DFT results

Compound & Symmetry & Case & Method & V/N [A^3/atom] & observed \\
\hline
WVN & P3m1, No. 156 & - & WC & 11.3 & - \\
InAl$_{2}$BN$_{4}$ & P-42m, No. 111 & P = 2.5 GPa & DFT (r2SCAN) & 10.1 & - \\
ZrMoGe2Sb2 & P4mm & - & hybrid DFT (HSE06) & 19.2 & - \\
antimony tribromide (SbBr$_{3}$) & P-1, No. 2 & P = 4 GPa & r²SCAN+D3(BJ) & 28.7 & SbBr3 (P212121) at ambient pressure: volume = 34.39 Å³/atom (diffraction) \\
CuAl$_{2}$S$_{3}$Br & Cm, No. 8 & - & DFT-PBEsol & 21.0 & - \\
B2 VRu & Pm-3m & +3% biaxial strain in the (110) plane & DFT (LDA) & 13.3 & unstrained VRu (Pm-3m): volume = 13.37 Å³/atom (diffraction) \\
Ge$_{2}$HfO$_{4}$ & P4$_{2}$/mbc, No. 135 & - & DFT (r2SCAN) & 15.6 & - \\
LaZnAl & Imm2, No. 44 & -1% isotropic strain within the (001) plane & SevenNet-0 (machine-learned potential) & 23.4 & - \\